Calculations on In2Ga2As3Sb in P3m1 ([1-100] axis strained uniaxially by -0.8%) with DFT-PBEsol yield a volume of 26.8 Å³ per atom.

Calculations on MgZrN2 in R-3m (at 5 GPa) with rSCAN yield a volume of 11.1 Å³ per atom.

With PET-OMat-S (machine-learned potential), we obtain for Ni2Al3 in I4/mmm a volume of 12.8 Å³ per atom.

When RuSe2 (Pa-3) is measured, the volume is 17.42 Å³/atom (diffraction). With DFT (r2SCAN), we obtain for ruthenium diselenide (RuSe2) in P42/mnm a volume of 20.3 Å³ per atom.

With DFT-PBEsol, we obtain for Rh2PdZn3 in P4/mmm (+1% biaxial strain in the (100) plane) a volume of 13.4 Å³ per atom.

With DFT (LDA), we obtain for L12 FePd3 ((110) biaxial strain, ε = +4.5%) a volume of 14.4 Å³ per atom.

In experiments on FeCo (Pm-3m), the volume is 11.66 Å³/atom (diffraction). Calculations on FeCo in Amm2 with DFT (r2SCAN) (remark: doubtful: it relaxed to a cell whose proportions differ from the given one's by over 8%) yield a volume of 11.5 Å³ per atom.

With rMS-RPBEl, we obtain for TaW4Mo in P-3m1 a volume of 16.0 Å³ per atom.

Calculations on Ba3Cr2S6 in I4/mmm with DFT (r2SCAN) yield a volume of 25.3 Å³ per atom.

Calculations on CuLi in Pm-3m with DFT (LDA) yield a volume of 11.3 Å³ per atom.

With DFT-PBEsol, we obtain for Sr2SnSe3 in P-3m1 a volume of 28.9 Å³ per atom.

Calculations on HfAgIn in P63/mmc with MACE-MPA-0 (machine-learned potential) yield a volume of 20.4 Å³ per atom.

Calculations on Hg4STeSe2 in Cm with r2SCAN+SOC yield a volume of 29.7 Å³ per atom.

Calculations on BaCu2HfTe4 in I222 with PET-OMAD-S (machine-learned potential) yield a volume of 31.0 Å³ per atom.

With HSE06+D3(BJ), we obtain for AuGaTe2 in P1 a volume of 25.5 Å³ per atom.

With DFT (r2SCAN), we obtain for PbF3 in Fm-3m a volume of 22.7 Å³ per atom.

With hybrid DFT (HSE06), we obtain for HfTi2O in Cmmm a volume of 14.4 Å³ per atom.

With PET-OMAD-S (machine-learned potential), we obtain for HfSnO4 in Cmmm a volume of 12.3 Å³ per atom.

Calculations on HfZrMoNi in P4mm with hybrid DFT (HSE06) yield a volume of 17.3 Å³ per atom.

With DFT (r2SCAN), we obtain for NbPd in Pmma a volume of 16.2 Å³ per atom.

With r2SCAN+SOC, we obtain for In2Al5As4Bi3 in R3m ([1-100] axis strained uniaxially by +1.6%) a volume of 28.5 Å³ per atom.

With PET-OMAD-S (machine-learned potential), we obtain for Mg2YAg in F-43m a volume of 21.7 Å³ per atom.

Calculations on CsAcSe2 in P63/mmc ((11-20) biaxial strain, ε = +0.8%) with optB86b-vdW yield a volume of 38.2 Å³ per atom.

In experiments on HfPdSn (F-43m), the volume is 20.83 Å³/atom (diffraction). With DFT (r2SCAN), we obtain for half-Heusler HfPdSn in F-43m a volume of 21.0 Å³ per atom.

Calculations on Rb6OPo2 in P-3m1 with DFT (r2SCAN) yield a volume of 39.2 Å³ per atom.

With HSE06+D3(BJ), we obtain for As4Te3SeCl4 in P1 a volume of 25.2 Å³ per atom.

With optB88-vdW, we obtain for Cd2Br3Cl3 in C2 (at 1 GPa) a volume of 28.3 Å³ per atom.

Calculations on Cd3HgSTe3 in P3m1 with DFT (LDA) yield a volume of 30.9 Å³ per atom.

Experimentally, PbO2 (P42/mnm) at ambient pressure has a volume of 13.88 Å³/atom (diffraction). With DFT-PBEsol, we obtain for plumbic oxide (PbO2) in C2/m (at 3 GPa) a volume of 13.7 Å³ per atom.

With DFT (r2SCAN), we obtain for Hf3CB2 in I4/mmm a volume of 13.5 Å³ per atom.

With PET-OMAD-S (machine-learned potential), we obtain for HgSnS in Pmn21 a volume of 26.4 Å³ per atom.

Calculations on LaScNi2Al4 in Amm2 with MACE-MPA-0 (machine-learned potential) yield a volume of 17.6 Å³ per atom.